{"compound": "Mo3ReS8", "space_group": "Imm2, #44", "system": "-0.75% uniaxial strain along [100]", "method": "rev-vdW-DF2", "average DOS within approximately ±0.4 eV of the Fermi level [states/eV per atom]": 0.239, "ΔE vs. the undeformed cell [meV atom⁻¹]": 0.414, "uniaxial stress (+ tensile, − compressive) [GPa]": -1.259}
{"compound": "HgZn2Sn", "space_group": "F-43m, #216", "system": "at 3 GPa", "method": "WC", "remark": "doubtful", "average DOS within approximately ±0.2 eV of the Fermi level [states/eV per atom]": 0.366}
{"compound": "HfTa2Nb2N5", "space_group": "I4mm", "method": "WC", "average DOS within approximately ±0.2 eV of the Fermi level [states/eV per atom]": 0.356}
{"compound": "GeC (germanium carbide)", "space_group": "Cm, #8", "method": "PBE", "mean atomic volume [Å^3/atom]": 14.5}
{"compound": "YSbO4", "space_group": "I41/amd, #141", "method": "MACE-MPA-0 (machine-learned potential)", "minimum optical phonon frequency ω_min at the Γ point (imaginary modes negative) [cm^-1]": 67.35}
{"compound": "NaLaMoO5", "space_group": "P4/nmm", "method": "PET-MAD-S 1.6 (machine-learned potential)", "mean atomic volume [Å^3/atom]": 16.0}
{"compound": "NaLiBi2F12", "space_group": "R-3m, #166", "method": "PBE", "mean atomic volume [Å^3/atom]": 18.8}
{"compound": "Mo2ReS6", "space_group": "P3m1, #156", "method": "r2SCAN+rVV10", "average DOS within approximately ±0.2 eV of the Fermi level [states/eV per atom]": 0.264, "spin polarization ratio near the Fermi energy [%]": 68.29, "maximum site-projected spin moment [μ_B]": 0.809}
{"compound": "Zn3SSeTe", "space_group": "P3m1, #156", "system": "-0.5% biaxial strain in the (0001) plane", "method": "MACE-MPA-0 (machine-learned potential)", "ΔE vs. the undeformed cell [meV atom⁻¹]": 0.393, "⟨σ_∥⟩ (tension positive) [GPa]": -0.519}
{"compound": "CdSn3O4", "space_group": "Cm, #8", "method": "vdW-DF-cx", "remark": "doubtful: it relaxed to a cell whose proportions differ from the given one's by over 8%", "mean atomic volume [Å^3/atom]": 15.9}
{"compound": "Ti2CuAl", "space_group": "Cmmm, #65", "system": "at 2 GPa", "method": "revTPSS", "average DOS within approximately ±0.2 eV of the Fermi level [states/eV per atom]": 1.016, "mean magnitude of the group velocity on the Fermi surface [10⁵ m/s]": 3.055}
{"compound": "2H-germanium", "system": "+3% uniaxial strain along [11-20], other dimensions held", "method": "Tersoff (force field)", "minimum optical phonon frequency ω_min at the Γ point (imaginary modes negative) [cm^-1]": 107.3}
{"compound": "rock-salt indium nitride", "system": "on the lattice of HfN", "method": "SevenNet-l3i5 (machine-learned potential)", "remark": "without LO-TO splitting", "highest optical phonon frequency at Γ [cm^-1]": 378, "experimental value": "InN (F-43m): highest zone-centre phonon 457 cm⁻¹ (film, Raman scattering)"}
{"compound": "SnO2 (tin dioxide)", "space_group": "P3221, #154", "method": "GW (G₀W₀@PBE)", "calculated band gap [eV]": 3.40, "experimental value": "SnO2 (tetragonal, P42/mnm): band gap 3.6 eV"}
{"compound": "MgGaAlO4", "space_group": "Imma", "system": "-2.4% uniaxial strain along [100]", "method": "PBE+D4", "electron effective mass m* [m_0]": 0.33}
{"compound": "Cr2PbGeI2", "system": "nanosheet, +1.5% biaxial strain in its plane", "method": "PBE", "remark": "doubtful", "workfunction [eV]": 4.54}
{"compound": "VSeTe", "space_group": "P-6m2", "system": "P-6m2 order with 30% unlike pairs", "method": "PBE+D3(BJ)", "lattice parameter along the a axis [Å]": 3.405, "lattice parameter c [Å]": 12.73, "ρ [g/cm^3]": 6.689, "mean nearest-neighbour distance [Å]": 2.583}
{"compound": "ScCu3In2O6", "space_group": "C2/m, #12", "method": "MACE-MPA-0 (machine-learned potential)", "G_H [GPa]": 33.74, "VRH Young's modulus [GPa]": 92.16, "ν (Hill average)": 0.366, "aggregate compressional wave velocity V_P [km s⁻¹]": 5.358, "speed of sound (shear waves, polycrystal) [km s⁻¹]": 2.464, "Debye temperature (elastic) [K]": 343.1}
{"compound": "Li2ClBr", "space_group": "P3m1, #156", "system": "+2% biaxial strain in the (0001) plane", "method": "GW (G₀W₀@PBEsol)", "calculated smallest valence-to-conduction band gap at the same k-point [eV]": 7.793}
{"compound": "ZnO", "system": "sheet, +3% biaxial strain in its plane", "method": "r2SCAN", "CBM depth below vacuum [eV]": 3.56}
{"compound": "hcp nickel", "system": "-1.5% biaxial strain in the (0001) plane", "method": "PBEsol", "mean atomic volume [Å^3/atom]": 10.2, "experimental value": "unstrained Ni (Fm-3m): volume 10.94 Å³/atom (diffraction)"}
{"compound": "GeTi3O8", "space_group": "Cmmm", "method": "MACE-MPA-0 (machine-learned potential)", "formation enthalpy [eV atom⁻¹]": -2.82}
{"compound": "CuNbO3", "space_group": "R-3c, #167", "system": "-2% biaxial strain in the (0001) plane", "method": "SevenNet-l3i5+D3(BJ) (machine-learned potential)", "mean atomic volume [Å^3/atom]": 11.1, "experimental value": "unstrained CuNbO3 (C2/m): volume 13.54 Å³/atom (diffraction)"}
{"compound": "Ti2TaNbRu4", "space_group": "P4/mmm", "method": "PBEsol", "remark": "doubtful", "average DOS within approximately ±0.2 eV of the Fermi level [states/eV per atom]": 0.822}
{"compound": "rutile titanium dioxide", "space_group": "P42/mnm, #136", "method": "HSE06", "calculated band gap [eV]": 3.44, "experimental value": "band gap 3.0 eV (rutile, bulk)"}
{"compound": "zinc-blende beryllium sulfide", "space_group": "F-43m, #216", "system": "-3% uniaxial strain along [001]", "method": "PET-OMAD-S (machine-learned potential)", "mean atomic volume [Å^3/atom]": 14.0}
{"compound": "GaP (gallium phosphide)", "space_group": "F-43m, #216", "system": "on the lattice of InP", "method": "PBEsol", "remark": "doubtful: the gap is so narrow that the bands may be crossed or inverted", "calculated smallest valence-to-conduction band gap at the same k-point [eV]": 0.071, "experimental value": "unstrained GaP (phase not stated): smallest direct gap 2.77 eV (4 K)"}
{"compound": "Ru3Pt", "space_group": "P-6m2, #187", "system": "-1% biaxial strain in the (0001) plane", "method": "PBE", "average DOS within approximately ±0.2 eV of the Fermi level [states/eV per atom]": 1.034}
{"compound": "HfZrO4 (HZO)", "space_group": "P-4m2, #115", "method": "PBEsol", "calculated band gap [eV]": 4.20}
{"compound": "InAl3As4", "space_group": "P2/m", "system": "at 5 GPa", "method": "r2SCAN", "mean atomic volume [Å^3/atom]": 18.5}
{"compound": "Pb2ZrHfO6", "space_group": "Pmm2, #25", "system": "-2% biaxial strain in the (001) plane", "method": "PBEsol", "mean atomic volume [Å^3/atom]": 14.0}
{"compound": "FeCr2O5", "space_group": "Amm2, #38", "method": "PBE+U", "formation enthalpy [eV atom⁻¹]": -1.98}